FeAlGe (P4/nmm) by RPA@PBEsol (remark: doubtful: it includes the strain energy of another functional's geometry) -> enthalpy of formation -0.20 eV atom⁻¹
C6Cl6 (P21/c) by PET-MAD-S 1.6+D3(BJ) (machine-learned potential) -> enthalpy of formation -0.16 eV atom⁻¹; vs measured: formation enthalpy -127.6 kJ/mol (298 K, quoted from CRC Handbook)
Al1 Ga1 Nb2 Zr2 (I4mm) by MACE-MPA-0 (machine-learned potential) -> enthalpy of formation -0.37 eV atom⁻¹
scandium dioxide (C2/m) by DFT-r2SCAN -> enthalpy of formation -3.15 eV atom⁻¹
Ir1 S4 Sn1 (P2/m) by MACE-MPA-0 (machine-learned potential) (remark: doubtful: it includes the strain energy of another functional's geometry) -> enthalpy of formation -0.33 eV atom⁻¹
Bi2 Ce1 La1 Ni2 (P-4m2) by DFT-PBEsol -> enthalpy of formation -0.64 eV atom⁻¹
As3 Hf1 La1 Zn1 (P21/m) by vdW-DF-C09 (remark: doubtful: it includes the strain energy of another functional's geometry) -> enthalpy of formation -0.94 eV atom⁻¹
ScIn2S4 (Imma) by SevenNet-l3i5 (machine-learned potential) -> enthalpy of formation -0.98 eV atom⁻¹
BaCu2O4 (I41/a) by DFT-PBEsol -> enthalpy of formation -1.22 eV atom⁻¹
Ag1 Co2 Cu4 Pt1 (Pmm2) by DFT-r2SCAN (remark: doubtful: it includes the strain energy of another functional's geometry) -> enthalpy of formation 0.11 eV atom⁻¹
Cd1 Mg1 S2 (P3m1) by SCAN+rVV10 -> enthalpy of formation -1.24 eV atom⁻¹
Pt5AuP (P4/mmm) by MS1 -> enthalpy of formation -0.15 eV atom⁻¹
Al4 Hf5 (P63/mcm) by MACE-MPA-0 (machine-learned potential) -> enthalpy of formation -0.34 eV atom⁻¹
magnesium orthosilicate (P-3m1) by SevenNet-l3i5+D3(BJ) (machine-learned potential) -> enthalpy of formation -2.84 eV atom⁻¹; vs measured: Mg2SiO4 (forsterite, Pnma): formation enthalpy -2176.9 kJ/mol (298 K)
C12H4I4O2S4 (P-1) by r²SCAN+D3(BJ) -> enthalpy of formation 0.02 eV atom⁻¹
Hg1 Mn5 S4 Se2 (P3m1) by DFT-HSE06 -> enthalpy of formation -0.95 eV atom⁻¹
Au2 Ga1 In1 S4 (I-42m) by DFT-PBEsol -> enthalpy of formation -0.33 eV atom⁻¹
Ga1 Pt2 Sc1 (P4/mmm) by rMS-RPBEl -> enthalpy of formation -0.97 eV atom⁻¹
Ag2 Ti3 (I4/mmm) by optB86b-vdW -> enthalpy of formation -0.02 eV atom⁻¹
Ge2 Na1 S4 Y1 (P2/m) by DFT-HSE06 -> enthalpy of formation -1.00 eV atom⁻¹
Mo2 O8 W1 (C2/m) by DFT (LDA) (remark: doubtful: it includes the strain energy of another functional's geometry) -> enthalpy of formation -2.25 eV atom⁻¹
Ga2 Ir2 Sc1 Sr1 (P-3m1) by DFT-r2SCAN -> enthalpy of formation -0.78 eV atom⁻¹
Ba1 La1 Nb1 O6 Sr1 (Cm) by SevenNet-0 (machine-learned potential) -> enthalpy of formation -3.01 eV atom⁻¹
Hg2 Mg3 Te6 Zn1 (Cm) by DFT-r2SCAN -> enthalpy of formation -0.67 eV atom⁻¹
Hf3SSe3Te2 (Cm) by rev-vdW-DF2 -> enthalpy of formation -1.23 eV atom⁻¹
Ir1 Rh5 Ti2 (I4/mmm) by DFT-HSE06 (remark: doubtful: it includes the strain energy of another functional's geometry) -> enthalpy of formation -0.81 eV atom⁻¹
Al1 In2 N5 Sc2 (R-3m), R-3m order with 25% unlike pairs by DFT-PBEsol -> enthalpy of formation -0.97 eV atom⁻¹
Ta5W2 (R-3m) by PET-MAD-S 1.6 (machine-learned potential) -> enthalpy of formation -0.05 eV atom⁻¹
Cd8 Se1 Te7 (R3m) by MACE-MPA-0 (machine-learned potential) -> enthalpy of formation -0.50 eV atom⁻¹
Fe2 Nb1 Ni5 (I4/mmm) by PET-OMat-S (machine-learned potential) -> enthalpy of formation -0.03 eV atom⁻¹
Te2 V5 (I4/mmm) by DFT (LDA) (remark: doubtful: it includes the strain energy of another functional's geometry) -> enthalpy of formation -0.09 eV atom⁻¹
Hg5 S3 Se3 Zn1 (P3m1) by DFT-PBEsol -> enthalpy of formation -0.25 eV atom⁻¹